Compound  Symmetry  System  Functional  Remark  Result  experiment
AuIn₂Sn₂  C2/c  -  PET-OMat-S (machine-learned potential)  -  formation energy -0.1 eV per atom  -
KLi₆BiO₆  R-3m  +1% uniaxial strain along [1-100]  PBE+D4  -  hole mass (harmonic mean over directions) 1.785 m_e; energy relative to the unstrained cell 0.323 meV/atom; uniaxial stress, positive in tension 0.980 GPa  -
CaHgGeSb₂  P-6m2  -  GGA-PBEsol  -  density of states within about 0.2 eV of the Fermi level 0.561 states/eV per atom  -
SnPt₂S₆  P-3m1  -  PBE+D3(BJ)  -  computed band gap 0.3 eV  -
Hf₃VB₄  Pm  -  GGA-PBEsol  -  density of states within about 0.2 eV of the Fermi level 0.472 states/eV per atom  -
calcium difluoride  Pmc2₁  +3.38% shear strain between [100] and [010]  r²SCAN  -  energy relative to the unstrained cell 0.645 meV/atom; shear stress 0.404 GPa  -
TlAlZr₂O₆  Amm2  -  GGA-PBEsol  -  formation energy -2.7 eV per atom  -
W₃MoSe₂Te₆  Pm  -  DFT-LDA  doubtful: it includes the strain energy of another functional's geometry  formation energy -0.3 eV per atom  -
Mg₅Cd₃S₈  P-42m  -  PET-MAD-S 1.6 (machine-learned potential)  -  volume 24 Å³ per atom  -
AgHP₂O₆  R32  -  PBE+D3(BJ)  -  computed band gap 0.0 eV  -
Ge₃C  C2/m  +2% biaxial strain in the (010) plane, other dimensions held  r²SCAN  -  density of states within about 0.2 eV of the Fermi level 0.052 states/eV per atom; energy relative to the unstrained cell 10.58 meV/atom; mean in-plane stress, positive in tension 4.801 GPa  -
strontium cobalt tungstate  Fm-3m  at 2 GPa  GGA-PBE  -  density of states within about 0.2 eV of the Fermi level 0.451 states/eV per atom; spin polarisation near the Fermi level -99.44 %; largest spin moment on one atom 2.602 μB  Sr2CoWO6 (P21/c) at ambient pressure: ordered moment 2.35 μB (powder, for Co, 4 K, neutron diffraction)